Simulation summary

Formula  Space group  System  Method  Remark  Result  experiment
VNbCSn  P-6m2  -  SevenNet-l3i5 (machine-learned potential)  without LO-TO splitting  top zone-centre optical mode 527 cm⁻¹  -
Sc2PS  Pmmn  -  HSE06  -  density of states within about 0.4 eV of the Fermi energy 0.288 states/eV per atom  -
Pt3Nb2S6Se4  P3m1  neutral sulfur vacancy defect (Vac_S) (site 3 of 6), simulation box of 45 atoms  r²SCAN+D3(BJ)  -  density of states within about 0.4 eV of the Fermi energy 0.352 states/eV per atom  -
Mn5B2Ge  I4/mcm  -  PBEsol  -  net magnetic moment μ 0.96 μ_B/atom  -
V2MgO4  I41/amd  -  HSE06  -  largest on-site spin moment 1.804 Bohr magnetons  ordered moment 0.7 μB (for V, neutron diffraction)
VTi4Ge3(101) surface  I4/mcm  11.1-Å-thick slab  HSE06  -  density of states within about 0.2 eV of the Fermi energy 0.464 states/eV per atom  -
Ni4PdPt4Fe3  Pm  neutral nickel on the iron site (Ni_Fe) (next to 5 Ni and 7 Pt), simulation box of 24 atoms  r²SCAN  -  average outward displacement of the defect's nearest neighbors 0.002 Å; max. displacement of host atoms 0.022 Å  -
AgCu3Zr2Si4  C222  -  PET-OMAD-S (machine-learned potential)  -  E_f -0.46 eV atom⁻¹  -
PtFe3  Pm-3n  neutral platinum vacancy defect (Vac_Pt), 32-atom host supercell, Fe-rich regime  r²SCAN+rVV10  -  defect formation enthalpy ΔHf 3.14 eV  -
AuPtTi(110) surface  I4mm  9.4-Å-thick slab  PBEsol  -  density of states within about 0.2 eV of the Fermi energy 0.552 states/eV per atom  -
3C-GeC  -  -  HSE06@PBE  -  calculated E_gap 2.40 eV  -
ScY4As5(001) surface  I4/m  8.5-Å-thick slab  HSE06  doubtful: it includes the strain energy of another functional's geometry  surface energy γ 0.70 J/m^2  -
SnNbHf(100) surface  I4/mmm  4.0-Å-thick slab  PBEsol  -  density of states within about 0.2 eV of the Fermi energy 1.263 states/eV per atom  -
WV6Ge  Pm-3  -  r²SCAN+SOC  -  density of states within about 0.4 eV of the Fermi energy 0.862 states/eV per atom  -
Ag6InSb  Pmm2  neutral Ag vacancy (site 2 of 4), 32-atom cell  BLYP  -  density of states within about 0.4 eV of the Fermi energy 0.291 states/eV per atom  -
Cu2BeSiTe4  I-42m  manganese substituting for copper (Mn_Cu), site fraction 1/8  r²SCAN  -  ΔE_sub 0.15 eV  -